Computed values

According to PBEsol+SOC, Sr2Au4ZnGaIn2 (space group C222, orthorhombic) has a D(E) averaged from about 0.2 eV below to about 0.2 eV above E_F of 0.472 states/eV per atom.

At the r2SCAN level, Sn3Si2 (space group Imm2) (-1% uniaxial strain along [010]) shows a lowest optical phonon frequency at Γ (imaginary shown as negative) of 39.34 cm-1.

According to r2SCAN, TiSnTaS6 (space group P3m1, trigonal) (remark: doubtful: it includes the strain energy of another functional's geometry) has a formation energy of -1.0 eV per atom.

At the MACE-MPA-0 (machine-learned potential) level, BiNbO4 (bismuth orthoniobate) (space group P2/c, monoclinic) shows a V/N of 14 Å3/atom. In experiments on BiNbO4 (P-1), the volume is 13.55 Å³/atom (diffraction).

At the GAM level, Sb2Al3As5 (space group I-4m2) (at 3 GPa) shows a V/N of 26 Å3/atom.

According to CAM-B3LYP, AgGa3As2Se2 (space group P-4m2, tetragonal) (+2.4% biaxial strain in the (110) plane) has a calculated band-gap energy of 3.0 eV.

According to SevenNet-l3i5 (machine-learned potential), BaHg2 (space group Imma, orthorhombic) (remark: without LO-TO splitting) has a highest phonon wavenumber at q = 0 (without LO–TO splitting) of 88 cm-1.

At the PBEsol+SOC level, TaNbCSn (space group P-3m1) (on the lattice of VNbCSn) shows a D(E) averaged from about 0.2 eV below to about 0.2 eV above E_F of 0.396 states/eV per atom.

At the r2SCAN level, ScAlN2 (space group Pmmn, orthorhombic) (+3% uniaxial strain along [100]) shows a calculated band-gap energy of 1.3 eV.

At the r2SCAN level, Hf2N2S (space group P-3m1, trigonal) (at 4 GPa) shows an a of 3.547 Å, a cell length c of 6.343 Å, a ρ_calc of 10.02 g/cm³, a nearest-neighbor distance averaged over all atoms of 2.232 Å, a d_min(S–first shell) of 2.776 Å and a maximum distance from S to its first-shell neighbors of 3.092 Å.

At the HSE06 level, Li2ZnSiSe2S2 (space group C2) shows a bulk modulus of 43 GPa.

According to r2SCAN, TiTaNb2 (space group Fm-3m, cubic) has a D(E) averaged from about 0.2 eV below to about 0.2 eV above E_F of 1.771 states/eV per atom and a Fermi velocity averaged over the Fermi surface of 4.152 10⁵ m/s.